DFT results

Within GGA-PBE, ordered Sc0.75In0.25N (space group Cmmm) (+1% uniaxial strain along [001]) is found to have a volume of 12 Å³/atom. Within PBE+D3, GaPbLi2 (space group P4/mmm) is found to have a volume of 19 Å³/atom. ScAs (space group F-43m) was studied in GGA-PBE, where its static permittivity equals 13. BePbSSe (space group R3m) was studied in GGA-PBEsol, where its volume equals 24 Å³/atom. Zr2Si3C5 (space group R3m) was studied in vdW-DF2, where its calculated band gap equals 1.1 eV. ordered Ta0.25Nb0.75N (space group C2) (C2 order with 44% unlike pairs) was studied in SCAN (remark: doubtful: it includes the strain energy of another functional's geometry), where its energy relative to the C2 order with 50% unlike pairs equals -1.782 meV/atom. Within PET-MAD-S 1.6 (machine-learned potential), CuSe (space group F-43m) is found to have a volume of 20 Å³/atom. In experiments on CuSe (P63/mmc), the volume is 19.31 Å³/atom (diffraction). ordered Hf0.5Zr0.5C (space group P4/mmm) (-2.4% uniaxial strain along [001]) was studied in PW91, where its density of states within about 0.2 eV of the Fermi level equals 0.137 states/eV per atom. MgFeO2 (space group Pmmm) (+1% biaxial strain in the (001) plane) was studied in GGA-PBEsol (remark: doubtful), where its density of states within about 0.4 eV of the Fermi level equals 0.700 states/eV per atom. Within DFT-LDA, C15 Ni2Ca (space group Fd-3m) (-1.2% biaxial strain in the (001) plane) is found to have a density of states within about 0.2 eV of the Fermi level of 0.907 states/eV per atom, an energy relative to the unstrained cell of 2.091 meV/atom and a mean in-plane stress, positive in tension of -2.025 GPa. Within SevenNet-0 (machine-learned potential), ReTlS4 (space group I41/amd) (remark: doubtful: it relaxed to a cell whose proportions differ from the given one's by over 8%; without LO-TO splitting) is found to have a top optical phonon of 473 cm-1. VHfSe4 (space group C2/m) was studied in PBE+D3(BJ), where its volume equals 22 Å³/atom. Si2GeO6 (space group C2) (+1.6% biaxial strain in the (010) plane, other dimensions held) was studied in MACE-MPA-0 (machine-learned potential) (remark: without LO-TO splitting), where its top optical phonon equals 1090 cm-1. Within GGA-PBE, Co3RuSi4 (space group R3) (-1% biaxial strain in the (0001) plane) is found to have a lattice constant a of 6.318 Å, a lattice constant c of 7.934 Å, a density of 7.087 g/cm³, a mean distance to the nearest neighbour of 2.321 Å, a shortest distance from Co to its first shell of neighbours of 2.312 Å and a longest distance from Co to its first shell of neighbours of 2.838 Å. Al5CuCo (space group Cm) (+2.4% uniaxial strain along [010], other dimensions held) was studied in DFT-LDA, where its calculated band gap equals 0.0 eV. Within GGA-PBEsol, Sn7Cu3Ni4 (space group P3m1) (on the lattice of Ni4Cu3In7) is found to have a density of states within about 0.4 eV of the Fermi level of 0.751 states/eV per atom, a spin polarisation near the Fermi level of -10.86 % and a largest spin moment on one atom of 0.238 μB. CsCl-type LiAg (space group Pm-3m) was studied in PET-OMat-S (machine-learned potential), where its bulk modulus equals 39 GPa. Within PET-OMAD-S+D3(BJ) (machine-learned potential), CdRbSb (space group P4/nmm) (+1.2% biaxial strain in the (001) plane) is found to have an energy relative to the unstrained cell of 1.371 meV/atom and a mean in-plane stress, positive in tension of 0.583 GPa. Co9NbTa2 (space group P-3m1) (at 5 GPa) was studied in DFT-LDA, where its density of states within about 0.4 eV of the Fermi level equals 1.041 states/eV per atom. CrFeSiGe (space group P21) (+1% biaxial strain in the (100) plane, other dimensions held) was studied in GGA-PBEsol, where its density of states within about 0.2 eV of the Fermi level equals 0.854 states/eV per atom, its spin polarisation near the Fermi level equals -18.19 %, its largest spin moment on one atom equals 0.801 μB and its mean in-plane stress, positive in tension equals 4.405 GPa. Within GGA-PBE, ordered Mg0.5Cd0.25Zn0.25O (space group P4/mmm) is found to have an energy of formation of -1.8 eV/atom. Within r2SCAN+D4, BeInN (space group P21/c) is found to have a density of states within about 0.4 eV of the Fermi level of 0.082 states/eV per atom. Within GGA-PBE, VHfO4 (space group P4/mmm) (at 9 GPa) is found to have a net moment of 0.2 μB/atom. ZrSi2Nb2N5 (space group R3m) was studied in GGA-PBE, where its volume equals 10 Å³/atom.